First-principles data

Crystal & Symmetry & Case & observed & Theory & Calculated band-gap energy [eV] \\
\hline
Pb2H2O2ClBr & P3m1, no. 156 & - & - & SCAN0 & 4.96 \\
Pd2PtIn3 & P-3m1 & - & - & r2SCAN+rVV10 & 0.00 \\
intermetallic YNi2Al & P6_3/mmc, no. 194 & in the ScNi2Al lattice & - & hybrid DFT (HSE06) & 0.00 \\
yttrium niobate & P2/c, no. 13 & - & YNbO4 (C2/c): band gap = 4.1 eV (powder, absorption edge and luminescence excitation) & DFT-PBEsol & 3.39 \\
Ga2BP3 & P3m1 & - & - & GW (G0W0@HSE06) & 1.80 \\
ordered MgSnP1.5As0.5 & C2, no. 5 & biaxial ε∥ = +1.5%, (001) plane & - & hybrid DFT (HSE06) & 1.77 \\
FePtNi2B2 (iron platinum nickel boride) & Fmm2, no. 42 & - & - & optB88-vdW & 0.00 \\
intermetallic PdNiCuSn & I-4m2, no. 119 & - & - & HSEsol & 0.00 \\
BaVAsO6 & P312, no. 149 & - & - & r2SCAN+D3(BJ) & 1.77 \\
Cu2CdTiS4 (copper cadmium titanium sulfide) & I-42m, no. 121 & -1.5% [100] uniaxial strain, lateral dimensions fixed & - & r2SCAN50 & 4.58 \\
intermetallic LuCu4Au & F-43m, no. 216 & - & - & DFT-PBEsol & 0.00 \\
rhombohedral LN & R3c, no. 161 & biaxial ε∥ = -1%, (0001) plane & unstrained LiNbO3 (ferroelectric, congruent, R3c): optical gap = 3.94 eV (UV-VIS absorption) & hybrid DFT (HSE06) & 5.04 \\